First-principles data

We ran r2SCAN+D3(BJ) on C₁₃H₆S₁₂ (P1̄) and found that its calculated band gap is 0.95 eV.
We ran GW (G0W0@HSE06) on CB₄Cl₆O (R3m) (under 1 GPa) and found that its calculated band gap is 7.03 eV.
When LiNCO (R3m) is calculated with evGW@r2SCAN, the calculated band gap is 8.89 eV.
When wurtzite ZnSe (P63mc) (-1.5% uniaxial strain along [1-100]) is calculated with HISS, the calculated band gap is 2.87 eV. As measured, unstrained ZnSe (wurtzite, P63mc) has a band gap of 2.8 eV (0 K, direct).
When Ag4Sn3Se8 (R-3m) is calculated with DFT-LDA, the calculated band gap is 0.00 eV.
We ran mBEEF on Cd₈SeS₃Te₄ (Pm) (under 1 GPa) and found that its calculated band gap is 0.61 eV.
We ran HSE on SrZrO3 (Cmcm) (at 7.5 GPa) and found that its calculated band gap is 5.23 eV.
We ran r2SCAN+D3(BJ)-ATM on Pt₂CuAl (P4/mmm) and found that its calculated band gap is 0.00 eV.
When MnAgIn2Te4 (I-42m) (+1.5% biaxial strain in the (001) plane) is calculated with HSEsol, the calculated band gap is 0.00 eV.
When Ag7In (Fmmm) is calculated with GGA-PBEsol, the calculated band gap is 0.00 eV.
When C₈H₂Cl₄O₄ (C2/m) (under 1.5 GPa) is calculated with rVV10, the calculated band gap is 3.26 eV.
When Cr6SnPb (Pm-3) is calculated with r²SCAN, the calculated band gap is 0.00 eV.
When AuSbO₂ (R3̄m) (biaxially strained by -3% in the (0001) plane, cell otherwise fixed) is calculated with SCAN, the calculated band gap is 0.00 eV.
We ran HSE on Mo₄CoRh (F4̄3m) and found that its calculated band gap is 0.00 eV.
When Sr₂In₆Si (P3̄m1) is calculated with HSEsol, the calculated band gap is 0.00 eV.
We ran HISS on CoIn₆ (P4/mmm) and found that its calculated band gap is 0.00 eV.
We ran HSE on LiInGa₄Se₈ (P4̄2m) and found that its calculated band gap is 1.76 eV.
When C₅FeO₅ (C2/c) is calculated with HISS, the calculated band gap is 5.43 eV.
When carbon ditelluride (Pbcn) is calculated with HSE06+D3(BJ), the calculated band gap is 0.88 eV.
We ran r²SCAN on Rb₂KNaCu₂As₂ (Pm) and found that its calculated band gap is 1.19 eV.
When C₆H₉N₃S₂ (P2₁) is calculated with OFR2, the calculated band gap is 1.80 eV.
When TiRuNi₂Ge₂ (P4mm) is calculated with HSE, the calculated band gap is 0.00 eV.
We ran N12 on Fe₂PdNi₅ (Pbam) and found that its calculated band gap is 0.00 eV.
When Cd₃Zn₂Te₅ (Cm) (+0.8% equibiaxial strain in (100)) is calculated with r²SCAN, the calculated band gap is 1.28 eV. In experiments on Zn0.40Cd0.60Te (alloy, F-43m), the band gap is 1.84 eV (film, 4.5 K, exciton photoluminescence plus binding energy).
When cadmium niobate (C2/m) (at the lattice parameters of Ca₂Nb₂O₇) is calculated with DD-PBE0, the calculated band gap is 5.45 eV.
When Mn2Co21B6 (Fm-3m) (at 1.5 GPa) is calculated with GGA-PBEsol, the calculated band gap is 0.00 eV.
We ran PBEsol+DMFT on Y5NiSe4 (I4/m) (+2.4% biaxial strain in the (001) plane, other dimensions held) and found that its calculated band gap is 0.00 eV.
We ran HSE on MgIn2GeN4 (I-42m) and found that its calculated band gap is 2.02 eV.
When Ti₂Sb (P6₃/mmc) is calculated with HSE, the calculated band gap is 0.00 eV.
When Y2Cu2In (P4/mbm) (+0.8% uniaxial strain along [110]) is calculated with HSE, the calculated band gap is 0.00 eV.
We ran HSE on B2 PdAl and found that its calculated band gap is 0.00 eV.
When SiGe₃N₄O₂ (P1) (+3% equibiaxial strain in (001)) is calculated with GW (G0W0@HSE06), the calculated band gap is 5.61 eV.